First-principles data

Within r2SCAN, In2NiCu2Ag3 (R3m) (at 10 GPa) is found to have a lattice constant a of 4.371 Å, a unit cell dimension c of 21.55 Å, a D_calc of 10.32 g/cm³, an average nearest-neighbour interatomic distance of 2.571 Å, a minimum distance from Ag to its nearest neighbors of 2.630 Å and a maximum first-shell bond length around silver of 3.159 Å.
Within PBEsol, Ni8Pt (I4/mmm) is found to have a net spin moment of 0.6 μ_B/atom.
NbLiO3 (C2/m) was studied in RS-DDH, where its theoretical E_gap equals 5.0 eV. When NbLiO3 (R3c) is measured, the optical gap is 3.81 eV (powder, direct allowed Tauc fit, UV-Visible Tauc plot).
Ru2Sn3Pb (Fmm2) was studied in r2SCAN, where its D_calc equals 10.53 g/cm³, its average nearest-neighbour interatomic distance equals 2.797 Å, its lattice constant a equals 5.816 Å, its b equals 9.188 Å, its unit cell dimension c equals 9.039 Å and its average Ru-site bond length (10 nearest neighbors) equals 2.834 Å.
MnLaGe (Pmmn) (spins up-up-down-down) was studied in PBEsol, where its DOS near EF (about ±0.4 eV) equals 0.955 states/eV per atom, its largest on-site spin moment equals 2.315 μ_B and its ΔE vs. the calculation with initially parallel spins equals -18.21 meV per Mn atom. In the lab, MnLaGe (P4/nmm) shows an ordered moment of 3.58 μB (for Mn, 2 K, neutron powder diffraction).
Within SevenNet-l3i5 (machine-learned potential), Cu3CaSi2 (P6/mmm) is found to have a bulk modulus B0 of 99 GPa.
Pb3BeSSe3 (Cm) was studied in r2SCAN, where its mean atomic volume equals 28 Å^3/atom.
Within rev-vdW-DF2, SnPSe (Pnna) is found to have a mean atomic volume of 27 Å^3/atom.
Al8Ir (I4/mmm) was studied in PET-OMat-S (machine-learned potential), where its formation energy per atom equals -0.2 eV per atom.
C14H8N2Se3 (Pca21) (at 4 GPa) was studied in rVV10, where its hole effective mass mh* harmonically averaged over directions equals 2.173 m_0.
AuSr2AsO6 (C2/m) (+0.75% biaxial strain in the (010) plane) was studied in HSE06, where its lattice constant a equals 10.73 Å, its b equals 5.242 Å, its unit cell dimension c equals 5.091 Å, its D_calc equals 6.787 g/cm³, its average nearest-neighbour interatomic distance equals 1.987 Å and its minimum distance from As to its nearest neighbors equals 1.774 Å.
Within vdW-DF3-opt1, NbKS3 (Amm2) is found to have a Voigt–Reuss–Hill shear modulus of 19.61 GPa, an E_Hill of 51.78 GPa, a VRH Poisson's ratio of 0.320, an aggregate compressional wave velocity VP of 4.755 km/s, a transverse elastic wave velocity in the polycrystal of 2.446 km/s and a Debye temperature derived from elastic moduli of 286.3 K.
Ag3Rh3Ir6Al4 (Cm) was studied in PBEsol, where its mean atomic volume equals 14 Å^3/atom.
C7H5Br2NO2 (P-1) was studied in r2SCAN, where its hole effective mass mh* harmonically averaged over directions equals 2.790 m_0.
Within PBEsol, Sc2Fe2Al (Immm) is found to have an aggregate compressional wave velocity VP of 6.026 km/s, a transverse elastic wave velocity in the polycrystal of 3.040 km/s and a Debye temperature derived from elastic moduli of 406.2 K.
Within r2SCAN, Bi2GaIn (I-42d) is found to have a formation energy per atom of 0.0 eV per atom.
Sr2TeSe2 (I4/mmm) (at 1 GPa) was studied in vdW-DF-cx, where its hole effective mass mh* harmonically averaged over directions equals 0.509 m_0.
Al3Fe3Si (R-3m) was studied in PET-OMat-S (machine-learned potential), where its Voigt–Reuss–Hill shear modulus equals 101.1 GPa, its E_Hill equals 253.0 GPa, its C11 equals 327.1 GPa, its C12 equals 110.5 GPa, its C13 equals 85.30 GPa and its C33 equals 310.4 GPa.
β-InSe (P63/mmc) (+2% uniaxial strain along [0001], other dimensions held) was studied in rVV10, where its softest optical mode frequency at q = 0 (negative if unstable) equals 13.43 cm^-1.
Within PBEsol, Mg4Sn3 (Immm) (remark: without LO-TO splitting) is found to have a top zone-centre optical mode of 231 cm^-1.
Within r2SCAN, SnCu2Sc2 (P4/mbm) is found to have a mean atomic volume of 18 Å^3/atom.
Within r2SCAN, Li3Ag5 (P4/mmm) (at 3 GPa) is found to have a DOS near EF (about ±0.2 eV) of 0.321 states/eV per atom.
CaPbTe2 (P4/mmm) was studied in HSE06, where its theoretical E_gap equals 1.4 eV.
Within r2SCAN, Nb3Ta5 (P4/mmm) (on the lattice of V3Ta5) (remark: doubtful) is found to have a k at 589 nm of 3.033.